PbCaZrTiO<sub>6</sub> (space group F-43m) by DFT (PBEsol) (remark: doubtful: it includes the strain energy of another functional's geometry) => formation energy from the elements -2.92 eV/atom
cubic BaTiO3 (space group Pm-3m), started as Pm-3m by DFT (PBE) => formation energy from the elements -3.07 eV/atom [experimental value: BaTiO3 (P4mm): formation enthalpy -1660 kJ/mol (298 K, Barin's thermochemical tables)]
KAsO2 (space group R-3m) by r2SCAN meta-GGA => formation energy from the elements -1.04 eV/atom
MgZn2Te3 (space group P63mc) by MACE-MPA-0 (machine-learned potential) => formation energy from the elements -0.62 eV/atom